{"formula": "MoSe2", "sg": "#186", "xc": "HSE06", "calculated band gap [eV]": 1.40, "experiment": "MoSe2 (P63/mmc): band gap = 1.1 eV (n-type)"}
{"formula": "Rb2TiTe5", "sg": "#140", "xc": "r2SCAN+rVV10", "calculated band gap [eV]": 1.00}
{"formula": "WPt", "sg": "#51", "xc": "r2SCAN+rVV10", "calculated band gap [eV]": 0.00}
{"formula": "alpha-RuP4", "sg": "P21/c", "xc": "HSE06", "calculated band gap [eV]": 1.49, "experiment": "band gap = 0.38 eV (r, CdP4 type, powder, 300 to 500 K, thermal gap, twice the resistivity activation energy, resistivity vs temperature)"}
{"formula": "CuAlSi2As4", "sg": "#7", "xc": "DD-r2SCANH with spin-orbit coupling", "calculated band gap [eV]": 1.30}
{"formula": "2H-MoTe2", "sg": "P63/mmc", "xc": "DD-RSH-CAM with spin-orbit coupling", "calculated band gap [eV]": 1.09, "experiment": "band gap = 1.0 eV (single crystal, resistivity versus temperature)"}
{"formula": "TlScS2", "sg": "P63/mmc", "xc": "HSE06", "calculated band gap [eV]": 1.44, "experiment": "band gap = 1.51 eV (optical)"}
{"formula": "NaAg3Ti2Se6", "sg": "#157", "xc": "r2SCAN+rVV10", "calculated band gap [eV]": 0.60}
{"formula": "Mg4HfN4", "sg": "P2/m", "xc": "HSE06", "calculated band gap [eV]": 2.31}
{"formula": "RaPo", "sg": "#225", "xc": "HSE06", "calculated band gap [eV]": 2.21}
{"formula": "As4S3", "sg": "#160", "xc": "r2SCAN+rVV10", "calculated band gap [eV]": 2.01}
{"formula": "HgAs2", "sg": "#33", "xc": "HSE06", "calculated band gap [eV]": 0.96}
{"formula": "SrO3", "sg": "Aea2", "xc": "HSE06", "calculated band gap [eV]": 4.48}
{"formula": "ordered LiZr0.5Ti0.5PtGa", "sg": "#160", "xc": "r2SCAN", "calculated band gap [eV]": 1.49}
{"formula": "KNdF4", "sg": "#174", "xc": "HSE06", "remark": "4f levels left out", "calculated band gap [eV]": 9.33}
{"formula": "LiAg2SbSeS3", "sg": "#7", "xc": "r2SCAN", "calculated band gap [eV]": 1.07}
{"formula": "CuCoO2", "sg": "#131", "xc": "r2SCAN+U", "calculated band gap [eV]": 1.17}
{"formula": "(SF3)(BF4)", "sg": "#62", "xc": "r2SCAN", "calculated band gap [eV]": 6.03}
{"formula": "Al6Sb4Te3", "sg": "Imm2", "xc": "HSE06", "calculated band gap [eV]": 0.68}
{"formula": "TbY3O6", "sg": "#206", "xc": "HSE06", "remark": "4f levels left out", "calculated band gap [eV]": 5.61}
{"formula": "Ca3IrN3", "sg": "#63", "xc": "r2SCAN", "calculated band gap [eV]": 0.00}
{"formula": "BaTi6O13", "sg": "#2", "xc": "HSE06", "calculated band gap [eV]": 4.31}
{"formula": "Sb2SeS2", "sg": "#160", "xc": "HSE06", "calculated band gap [eV]": 0.66, "experiment": "Sb2SeS2 (alloy, Pnma): band gap = 1.42 eV (film, optical transmission)"}
{"formula": "Rb2Se5", "sg": "#19", "xc": "HSE06", "calculated band gap [eV]": 1.65}